Computed values

r2SCAN+U+rVV10 gives CuSi2O5 (#12) (remark: the magnetic order is undecided) a maximum local magnetic moment of 0.72 Bohr magnetons, a spontaneous magnetization of 0.10 T and an energy change from FM to the most stable non-FM ordering of 0.0 meV per magnetic atom.
HSE06 predicts that LiFeO2 (P63mc) has a maximum local magnetic moment of 4.01 Bohr magnetons and a spontaneous magnetization of 1.48 T. As measured, LiFeO2 (tetragonal, I41/amd) has an ordered moment of 4.5 μB (for Fe, 77 K).
r2SCAN+U+rVV10 gives FeAs2O4 (#135) a maximum local magnetic moment of 3.43 Bohr magnetons, a spontaneous magnetization of 0.00 T and an energy change from FM to the most stable non-FM ordering of -37 meV per magnetic atom.
r²SCAN gives MnZr4N5 (#87) a maximum local magnetic moment of 4.00 Bohr magnetons, a spontaneous magnetization of 0.00 T, an abs(P(EF)) of 0.00 % and an energy change from FM to the most stable non-FM ordering of -38 meV per magnetic atom.
r²SCAN predicts that SrTi2RuSb (P4/nmm) has a maximum local magnetic moment of 0.45 Bohr magnetons, a spontaneous magnetization of 0.00 T, an abs(P(EF)) of 0.00 % and an energy change from FM to the most stable non-FM ordering of -21 meV per magnetic atom.
r2SCAN+U gives perovskite CaCrO3 a maximum local magnetic moment of 1.63 Bohr magnetons, a spontaneous magnetization of 0.00 T and an energy change from FM to the most stable non-FM ordering of -16 meV per magnetic atom. Experimentally, it has an ordered moment of 1.38 μB (orthorhombic GdFeO3-type perovskite, powder, for Cr, 1.8 K, zero-field muon spin rotation).
r²SCAN predicts that Rh2CoGe (#225) has a maximum local magnetic moment of 2.05 Bohr magnetons, a spontaneous magnetization of 0.65 T, an abs(P(EF)) of 43 % and an energy change from FM to the most stable non-FM ordering of 100 meV per magnetic atom.
r2SCAN+rVV10 predicts that MnIn17Ga18As35S (#6) has a maximum local magnetic moment of 4.14 Bohr magnetons, a spontaneous magnetization of 0.00 T and an energy change from FM to the most stable non-FM ordering of -4 meV per magnetic atom.